Computed values

Formula  Symmetry  Case  Method  Volume [A^3/atom]  lab value
HfNbO4  P-4m2  +0.75% [100] uniaxial strain  PET-OMat-S (machine-learned potential)  11.2  -
ω-niobium  -  -  PBE  18.6  Nb (Im-3m): volume = 18.56 Å³/atom (diffraction)
magnesium zinc oxide (MgZnO$_{2}$)  Cm, No. 8  uniaxial strain ε = +1.5% along [100]  PBE  12.3  -
Ga$_{2}$AsSb  P3m1, No. 156  -  PBEsol  26.0  -